GaAs by vdW-DF3-opt2 → elastic constant C33 102 GPa, elastic constant C44 52.9 GPa, elastic constant C66 52.9 GPa [experiment: C44 = 59.4 GPa (zinc blende)]
K$_{2}$Mg(CO$_{3}$)$_{2}$ (space group R-3m) by PBE0 → elastic constant C33 54.9 GPa, elastic constant C44 13.1 GPa, elastic constant C66 55.3 GPa
α-AlO(OH) by revTPSS → elastic constant C33 250 GPa, elastic constant C44 91.9 GPa, elastic constant C66 122 GPa
Sr$_{2}$Co$_{2}$O$_{5}$ (space group Ima2) by r2SCAN+D3 → elastic constant C33 197 GPa, elastic constant C44 51.0 GPa, elastic constant C66 57.5 GPa
Mo2N (space group I41/amd) by rev-vdW-DF2 → elastic constant C33 401 GPa, elastic constant C44 55.2 GPa, elastic constant C66 152 GPa
rock salt PdH by r2SCAN0 → elastic constant C33 222 GPa, elastic constant C44 70.1 GPa, elastic constant C66 70.1 GPa
zinc-blende GaSb (space group F-43m) by AM05 → elastic constant C33 79.4 GPa, elastic constant C44 40.0 GPa, elastic constant C66 40.0 GPa [experiment: C44 = 43.3 GPa (single crystal, 298 K, adiabatic)]
CdSb (space group Pbca) by HSE06+D3 → elastic constant C33 84.9 GPa, elastic constant C44 15.2 GPa, elastic constant C66 26.4 GPa
rock salt ZrN (space group Fm-3m) by RPBE → elastic constant C33 499 GPa, elastic constant C44 114 GPa, elastic constant C66 114 GPa [experiment: C44 = 138 GPa (rock salt)]
GdAl2 (space group Fd-3m) by LAK → elastic constant C33 184 GPa, elastic constant C44 65.1 GPa, elastic constant C66 65.1 GPa [experiment: C44 = 64.61 GPa (4 K, measured elastic constants)]
CoPt$_{3}$ (space group Pm-3m) by r2SCAN+D4 → elastic constant C33 348 GPa, elastic constant C44 122 GPa, elastic constant C66 122 GPa [experiment: C44 = 102 GPa (L12 ordered (Cu3Au type), single crystal, 300 K, inelastic neutron scattering)]
ZnWO$_{4}$ (space group P2/c) by optB86b-vdW → elastic constant C33 281 GPa, elastic constant C44 66.5 GPa, elastic constant C66 27.2 GPa
Tb3Fe5O12 (space group Ia-3d) by vdW-DF3-opt2 → elastic constant C33 254 GPa, elastic constant C44 68.5 GPa, elastic constant C66 68.5 GPa
sillenite Bi$_{12}$SiO$_{20}$ by SCAN → elastic constant C33 136 GPa, elastic constant C44 26.9 GPa, elastic constant C66 26.9 GPa [experiment: C44 = 24.7 GPa]
V2AlC MAX phase (space group P63/mmc) by OFR2 → elastic constant C33 344 GPa, elastic constant C44 157 GPa, elastic constant C66 131 GPa
gamma-Ni$_{31}$Si$_{12}$ by PBE → elastic constant C33 295 GPa, elastic constant C44 59.8 GPa, elastic constant C66 68.8 GPa